How well do first-principles methods describe Te2O5 (P21)?

### Density
| source | value | notes |
|---|---|---|
| r2SCANh | 5.63 g/cm³ | calculated |
| r2SCAN meta-GGA | 5.58 g/cm³ | calculated |
| r2SCAN+rVV10 | 5.76 g/cm³ | calculated |
| DFT (PBE) | 5.25 g/cm³ | calculated |
| HSE06+D3 | 5.85 g/cm³ | calculated |
| r2SCAN0 | 5.7 g/cm³ | calculated |
| HSE06 hybrid DFT | 5.51 g/cm³ | calculated |
| expt. | 5.69 g/cm³ | - |

### Volume
| source | value | notes |
|---|---|---|
| DFT (PBE) | 15.16 Å³/atom | calculated |
| r2SCAN+rVV10 | 13.75 Å³/atom | calculated |
| r2SCAN0 | 13.95 Å³/atom | calculated |
| HSE06 hybrid DFT | 14.43 Å³/atom | calculated |
| r2SCAN meta-GGA | 14.25 Å³/atom | calculated |
| HSE06+D3 | 13.59 Å³/atom | calculated |
| r2SCANh | 14.12 Å³/atom | calculated |
| expt. | 13.85 Å³/atom | diffraction |